Compound  Space group  System  experiment  Method  Remark  Result
LaNi2In2B  P4/mmm  -  -  HSE  -  density of states within about 0.2 eV of the Fermi level 0.508 states/eV per atom
TaW3Mo4  Pmmm  -  -  HSE  -  density of states within about 0.2 eV of the Fermi level 0.422 states/eV per atom; shear modulus (Hill average) 149.5 GPa; Young's modulus (Hill average) 383.7 GPa; Poisson's ratio (Hill average) 0.283; longitudinal speed of sound in a polycrystal 5.812 km/s; transverse speed of sound in a polycrystal 3.196 km/s
CaAg5In  I-4m2  -  -  LDA (VWN)  -  density of states within about 0.2 eV of the Fermi level 0.369 states/eV per atom
SrCu2Se2  P-3m1  -  -  LDA  -  formation energy -0.87 eV per atom
CaCu2SiSe4  I-42m  -  -  r²SCAN  -  volume 23.1 Å³ per atom
Ni3Co4Ge2  P-3m1  -  -  PET-OMat-S (machine-learned potential)  without LO-TO splitting  highest zone-center phonon frequency 276 cm⁻¹
CuPt-ordered InAlP2  R3m  +2% uniaxial strain along [0001]  -  GGA-PBEsol  -  volume 23.0 Å³ per atom
4H-Ag  P63/mmc  +1.2% uniaxial strain along [11-20]  unstrained Ag (P63/mmc): volume = 18.04 Å³/atom (diffraction)  r²SCAN+D3(BJ)  -  volume 17.0 Å³ per atom
Ca2GeI6  R-3m  -  -  rVV10  -  elastic constant C33 25.02 GPa; elastic constant C44 6.80 GPa; Poisson's ratio (Hill average) 0.282
Ba2IrCu  R3m  at 1 GPa  -  PET-OMAD-S (machine-learned potential)  -  volume 31.8 Å³ per atom
VRh  P2/m  ε_biax = -1% in the (001) plane  -  HSE  -  density of states within about 0.2 eV of the Fermi level 0.463 states/eV per atom; energy relative to the unstrained cell 3.458 meV/atom; mean in-plane stress, positive in tension -4.128 GPa
LaYW2N6  Amm2  -  -  optB88-vdW  -  computed band gap 1.13 eV
BaCa4Te5  C2/m  ε_biax = -4.5% in the (001) plane  -  HSE  -  computed band gap 1.72 eV
LaPtIn3  I4mm  -  -  BEEF-vdW  without LO-TO splitting  highest zone-center phonon frequency 177 cm⁻¹
Hf2Au3Li  P4mm  constrained to the Hf2Au3Cu lattice  -  OFR2  -  density of states within about 0.2 eV of the Fermi level 0.506 states/eV per atom
In2CoSn  P6_3/mmc  -  -  BLYP  doubtful: it includes the strain energy of another functional's geometry  formation energy 0.38 eV per atom
ReMoS3Te  P3m1  -  -  r²SCAN+D3(BJ)  -  lowest optical phonon at the zone centre (negative if imaginary) 25.79 cm⁻¹
Ba2SrAs2  P-3m1  -  -  r²SCAN  -  lowest optical phonon at the zone centre (negative if imaginary) 70.36 cm⁻¹
TaPt2  Cmcm  -  -  GGA-PBEsol  -  lowest optical phonon at the zone centre (negative if imaginary) 61.28 cm⁻¹
GaSiCN  P3m1  -  -  PBEsol+D3(BJ)  doubtful: it includes the strain energy of another functional's geometry  formation energy -0.55 eV per atom
ZnAl2SiP4  I-42m  on the lattice of ZnGa2SiP4  -  HSE  -  computed smallest direct gap 2.155 eV
NiSnO3  R3c  -  -  r²SCAN50  not the ground state  net magnetic moment 0.40 μB per atom
Pd2B  Pnnm  under uniaxial strain of -1% in the [001] direction  -  HSEsol  without LO-TO splitting  highest zone-center phonon frequency 597 cm⁻¹
CaYbCo4Ge4  Cmmm  -  -  HSE  -  density of states within about 0.4 eV of the Fermi level 0.260 states/eV per atom; energy of mixing from YbCo2Ge2 and CaCo2Ge2 in the I4/mmm structure -0.450 meV/atom
CaAl2Se4  Cccm  -  -  GGA-PBEsol  -  formation energy -1.20 eV per atom
ZrTiSi  P4/nmm  -  -  GGA-PBEsol  -  resistivity at 300 K 35.9 μΩ cm
LaY4Ta2O12  Cm  -  -  WC  doubtful: a missing or small moment may come from starting with too little spin, or none  density of states within about 0.4 eV of the Fermi level 0.082 states/eV per atom
Cd4Zn2Se2Te3S  P1  ε_biax = -1% in the (100) plane  -  HSE  -  lowest optical phonon at the zone centre (negative if imaginary) 36.91 cm⁻¹
Ge2S3Te  P3m1  constrained to the Hf2S3Te lattice  -  r²SCAN+rVV10  -  mean distance to the nearest neighbour 2.559 Å; mean distance from the Ge site to its first shell of neighbours 2.508 Å
Be2Ge2P3Sb  C2  -  -  LAK  -  hole mass (harmonic mean over directions) 0.225 m_e
HfGa2  Cmcm  -  -  MACE-MPA-0 (machine-learned potential)  -  lowest optical phonon at the zone centre (negative if imaginary) 71.49 cm⁻¹
Y2B2O4SeS  Cm  -  -  LDA  -  computed band gap 2.35 eV